DFT-r2SCAN gives Al2Au2C3 (R3m) an E_form of 0.75 eV atom⁻¹.
r2SCAN+rVV10 predicts that BiAsTe3 (R3m) (remark: doubtful: it includes the strain energy of another functional's geometry) has an E_form of -0.10 eV atom⁻¹.
When AlCu3 (phase not stated) is measured, the formation enthalpy is -16.8 kcal/mol, or -0.182 eV/atom (298 K). DFT-HSE06 gives AlCu3 (P6_3/mmc) (remark: doubtful: it includes the strain energy of another functional's geometry) an E_form of -0.18 eV atom⁻¹.
DFT-r2SCAN gives LiRuO3 (R3c) an E_form of -1.46 eV atom⁻¹.
SCAN gives VHf3O8 (P-4m2) (remark: doubtful: it includes the strain energy of another functional's geometry) an E_form of -3.48 eV atom⁻¹.
DFT-r2SCAN predicts that Ag3AsS3Te (R3m) has an E_form of 0.03 eV atom⁻¹.
vdW-DF2 predicts that NiCoFe2 (I4/mmm) has an E_form of -0.01 eV atom⁻¹.
HSE06+D3(BJ) predicts that C8H24Cl2AuN4O8 (P-1) (remark: doubtful: it includes the strain energy of another functional's geometry) has an E_form of -0.17 eV atom⁻¹.
AM05 gives Hg3SSe2 (P3m1) (remark: doubtful: it includes the strain energy of another functional's geometry) an E_form of -0.22 eV atom⁻¹.
RPA@r2SCAN predicts that Ti2Rh2GaAl (P-6m2) has an E_form of -0.76 eV atom⁻¹.
WC predicts that V2TiC2 (Immm) has an E_form of -0.74 eV atom⁻¹.
DFT-r2SCAN gives Ta2NbB6 (R-3m) an E_form of -0.69 eV atom⁻¹.
DFT (LDA) predicts that Cu2As2O2SSe (P4mm) has an E_form of -0.54 eV atom⁻¹.
DFT-PBEsol predicts that Al5N3PAs (C222_1) has an E_form of -0.83 eV atom⁻¹.
In experiments on USb (Fm-3m), the formation enthalpy is -138.1 kJ/mol (298.15 K, National Bureau of Standards selected thermochemical value). PET-OMat-S (machine-learned potential) gives USb (uranium antimonide) (P6_3/mmc) (started as wurtzite) an E_form of 0.26 eV atom⁻¹.
rev-vdW-DF2 gives MoWZr2S8 (Pmm2) an E_form of -1.15 eV atom⁻¹.
DFT-PBEsol predicts that ZrTi2Pd5 (I4/mmm) has an E_form of -0.65 eV atom⁻¹.
WC predicts that PtFeHfSi2 (I-4m2) has an E_form of -0.73 eV atom⁻¹.
PET-MAD-S 1.6 (machine-learned potential) predicts that LaGaPBi (C222_1) has an E_form of -0.77 eV atom⁻¹.
DFT (LDA) predicts that SnSi5N8 (I-4) has an E_form of -1.05 eV atom⁻¹.
DFT-HSE06 predicts that Ga3Co4Ge (R3) (remark: doubtful: it includes the strain energy of another functional's geometry) has an E_form of -0.12 eV atom⁻¹.
PET-OMAD-S (machine-learned potential) predicts that GaIn6P6Sb (R3m) has an E_form of -0.16 eV atom⁻¹.
r2SCAN-L gives Al2PtPdSc4 (Pmm2) (remark: doubtful: it includes the strain energy of another functional's geometry) an E_form of -0.73 eV atom⁻¹.
SCAN+rVV10 predicts that Ti2S2TeSe (Pmc2_1) (remark: doubtful: it includes the strain energy of another functional's geometry) has an E_form of -1.29 eV atom⁻¹.
DFT-HSE06 predicts that Nb3WAl2C2 (P3m1) has an E_form of -0.52 eV atom⁻¹.
BEEF-vdW predicts that In2Se (indium(I) selenide) (C2/m) (remark: doubtful: it includes the strain energy of another functional's geometry) has an E_form of -0.27 eV atom⁻¹.
SevenNet-l3i5 (machine-learned potential) predicts that BaO4 (C2/c) (remark: doubtful: it relaxed to a cell whose proportions differ from the given one's by over 8%) has an E_form of -1.11 eV atom⁻¹.
vdW-DF2 predicts that PdSe2 (P63/mmc) has an E_form of -0.01 eV atom⁻¹.
DFT-r2SCAN predicts that Ag3Au2 (R-3m) has an E_form of -0.05 eV atom⁻¹.
SOGGA predicts that Cu2Cd4S5O (C2/m) (remark: doubtful: it includes the strain energy of another functional's geometry) has an E_form of -0.30 eV atom⁻¹.
DFT-r2SCAN gives RuFe3Zn4 (P4/mmm) an E_form of 0.08 eV atom⁻¹.
WC predicts that Fe2TeSeS2 (Pm) (remark: doubtful: it includes the strain energy of another functional's geometry) has an E_form of -0.34 eV atom⁻¹.